Simulation summary

| Compound | Space group | System | Theory | Remark | Result | experiment |
|---|---|---|---|---|---|---|
| θ-CuAl2 | I4/mcm | - | r²SCAN+D3 | - | elastic stiffness constant C33 218 GPa; elastic stiffness constant C44 31.1 GPa; elastic stiffness constant C66 50.6 GPa | - |
| monazite NdPO4 | - | - | MS2 | - | elastic stiffness constant C33 189 GPa; elastic stiffness constant C44 53.6 GPa; elastic stiffness constant C66 53.2 GPa | - |
| CeRu4Sb12 | Im-3 | - | r²SCAN+D3 | - | rigidity modulus μ of the isotropic aggregate 61.1 GPa; Young's modulus (isotropic average) 154 GPa; isotropic Poisson ratio ν 0.262; elastic stiffness constant C11 219 GPa; elastic stiffness constant C12 52.5 GPa; elastic stiffness constant C13 52.5 GPa | C11 = 155 GPa (filled skutterudite, single crystal, 4.2 K, ultrasonic phase comparison) |
| Cr2SiO4 | Fddd | - | r2SCAN meta-GGA | - | length of lattice vector b 9.654 Å; unit-cell edge length c 11.117 Å | a = 5.701, b = 9.585, c = 11.165 Å (diffraction, on the paper's own axes) |
| alpha-Bi2O3 | P21/c | - | SCAN | - | cell parameter a 5.854 Å; length of lattice vector b 8.155 Å; unit-cell edge length c 7.485 Å; lattice angle β 112.80 degrees | a = 5.849, b = 8.164, c = 7.504 Å (alpha, monoclinic, 300 K, synchrotron powder XRD, on the paper's own axes) |
| kalininite (ZnCr2S4) | - | - | DFT (PBE) | - | computed energy gap 0.8 eV | - |
| ilmenite (FeTiO3) | - | on the r2SCAN+U structure | PBE0 | - | computed energy gap 3.3 eV | - |
| Eu3In2P4 | Pnnm | - | DFT (PBEsol) | - | mean atomic volume 24 Å³ per atom | volume = 25.59 Å³/atom (90 K, diffraction) |
| beryllonite (NaBePO4) | - | - | RPBE | - | computed energy gap 5.5 eV | - |
| YAG (Y3Al5O12) | Ia-3d | on the r2SCAN structure | G0W0 and the Bethe-Salpeter equation, for the lowest exciton, which may be dark or indirect | - | computed optical gap 6.63 eV | band gap = 6.5 eV |
| weissbergite (TlSbS2) | P-1 | - | r²SCAN0 | - | ε_inf 7.17 | electronic permittivity = 10.732 (300 K, refractive index dispersion) |
| K2Mo3O10 | C2/c | - | r²SCAN+D3 | - | ε_inf 3.23 | - |
| K2Sn2S5 | C2/c | - | r²SCAN+D3 | - | computed energy gap 1.9 eV | band gap = 2.36 eV (monoclinic) |
| MoF5 | C2/m | - | DFT (PBEsol) | it relaxed far from the starting structure | computed smallest direct gap 0.28 eV | - |
| marcasite FeTe2 | Pnnm | - | revPBE | - | cell parameter a 5.289 Å; length of lattice vector b 6.293 Å; unit-cell edge length c 3.918 Å | a = 5.29, b = 6.27, c = 3.86 Å (on the paper's own axes) |
| β-RuP4 | - | - | HSE06+D3 | - | cell parameter a 4.650 Å; length of lattice vector b 7.063 Å; unit-cell edge length c 7.423 Å; lattice angle α 111.19 degrees; lattice angle β 90.37 degrees; interaxial angle gamma 100.39 degrees | a = 4.713 Å (diffraction, on the paper's own axes) |
| matlockite-type SrClF | - | - | revPBE+D3 | - | rigidity modulus μ of the isotropic aggregate 24.9 GPa; Young's modulus (isotropic average) 63.9 GPa; isotropic Poisson ratio ν 0.281; elastic stiffness constant C11 82.0 GPa; elastic stiffness constant C12 26.1 GPa; elastic stiffness constant C13 36.9 GPa | C11 = 93.8 GPa (ultrasonic and Brillouin scattering), C12 = 29.6 GPa (ultrasonic and Brillouin scattering) |
| LaTi2Al20 | Fd-3m | - | revTPSS | - | cell parameter a 14.641 Å | a = 14.771 Å (298 K, diffraction) |
| chalcopyrite CuGaS2 | - | - | rVV10 | - | cell parameter a 5.399 Å; unit-cell edge length c 10.685 Å | a = 5.349, c = 10.47 Å (chalcopyrite) |
| orthorhombic GeS | Pnma | - | DFT (PBE) | - | static relative permittivity 19 | static permittivity = 25.1 (along c) |
| K2Mn(SO4)2·2H2O | P-1 | on the r2SCAN+U structure | HISS | - | computed energy gap 7.0 eV | - |
| A15 Ti3Ir | - | - | r²SCAN+D4 | - | spin moment per Ti atom 0.34 μ_B | - |
| Ag3PO4 | P-43n | - | DFT (PBE) | - | cell parameter a 6.106 Å | a = 6 Å (cubic, H2_1 type) |
| ICl | P21/c | on the r2SCAN+rVV10 structure | RPA | - | cohesive energy per atom 1.34 eV atom⁻¹ | - |
| ThMn12-type TiBe12 | - | - | r²SCAN+D4 | - | rigidity modulus μ of the isotropic aggregate 146 GPa; Young's modulus (isotropic average) 319 GPa; isotropic Poisson ratio ν 0.0919; elastic stiffness constant C11 375 GPa; elastic stiffness constant C12 -6.3 GPa; elastic stiffness constant C13 31.4 GPa | shear modulus = 128 GPa (D2b), Young's modulus = 282 GPa (D2b), Poisson's ratio = 0.099 (D2b) |
| L21 Ni2NbAl | - | - | OFR2 | - | E_f -0.4 eV atom⁻¹ | - |
| rock salt CdO | - | - | HSE06 hybrid DFT | - | ε_inf 5.20 | electronic permittivity = 5.4 |
| CdSb | Pbca | - | optB86b-vdW | - | rigidity modulus μ of the isotropic aggregate 17.9 GPa; Young's modulus (isotropic average) 47.4 GPa; isotropic Poisson ratio ν 0.320; elastic stiffness constant C11 62.7 GPa; elastic stiffness constant C12 33.9 GPa; elastic stiffness constant C13 28.8 GPa | - |
| 3R-CuCrO2 | - | - | r²SCANh | in its own antiferromagnetic order | magnetization M 0.0 Bohr magnetons per atom | - |
| 7M-Ca2Ta2O7 | - | - | HSE06+D3 | - | mean atomic volume 13 Å³ per atom | Ca2Ta2O7 (Fd-3m): volume = 12.67 Å³/atom (diffraction) |
| Ba6Ge25 | P4132 | - | r2SCAN meta-GGA | - | longitudinal sound velocity 3.72 km/s; shear sound velocity 2.09 km/s; θ_D 236 K | Debye temperature = 310 K (type-IX clathrate, calorimetric, heat capacity) |
| Na3Sn2ClF6 | R-3c | - | PBE+D3 | - | E_f -2.4 eV atom⁻¹ | - |